{"compound": "InAlPSb", "space_group": "R3m", "method": "HISS", "calculated widest gap near the Fermi level [eV]": 0.504, "calculated gap between filled and empty levels [eV]": 0.504}
{"compound": "MgY2O4", "space_group": "Imma", "system": "substitutional Hf on the Y site (Hf_Y) (6-fold site), 1 in 8", "method": "HSE06", "calculated widest gap near the Fermi level [eV]": 4.949, "calculated gap between filled and empty levels [eV]": 0.000}
{"compound": "Ag2CdSnS3Se", "space_group": "Cm", "system": "substitutional Cl on the S site (Cl_S) (site 1 of 2), 16.7% Cl", "method": "r²SCAN+rVV10", "calculated widest gap near the Fermi level [eV]": 0.304, "calculated gap between filled and empty levels [eV]": 0.000}
{"compound": "Fe3Al2Si3", "space_group": "P-1", "system": "substitutional C on the Si site (C_Si) (7-fold site), 8.33% C", "method": "HSE12", "calculated widest gap near the Fermi level [eV]": 1.373, "calculated gap between filled and empty levels [eV]": 1.373, "measured": "undoped Fe3Al2Si3 (P-1): band gap = 0.18 eV (polycrystal, Arrhenius plot of resistivity)"}
{"compound": "BaCaSn2O6", "space_group": "Pmn2_1", "system": "substitutional S on the O site (S_O) (site 1 of 4), 1 in 24", "method": "RS-DDH", "calculated widest gap near the Fermi level [eV]": 2.977, "calculated gap between filled and empty levels [eV]": 2.977}
{"compound": "Cd3ZnTe4", "space_group": "Pm", "system": "Bi substituting for Cd (site 1 of 3), 1 in 12", "method": "PBEsol", "calculated widest gap near the Fermi level [eV]": 0.831, "calculated gap between filled and empty levels [eV]": 0.000}
{"compound": "BeGaAlTe4", "space_group": "I-4", "system": "neutral Al-on-Ga antisite, 35-atom cell", "method": "HSE06", "calculated widest gap near the Fermi level [eV]": 1.860, "calculated gap between filled and empty levels [eV]": 1.860}
{"compound": "Hf2ZrTiSe8", "system": "substitutional Cl on the Se site (Cl_Se) (site 2 of 4) in a sheet, 1 in 16", "method": "LDA", "calculated widest gap near the Fermi level [eV]": 0.507, "calculated gap between filled and empty levels [eV]": 0.000}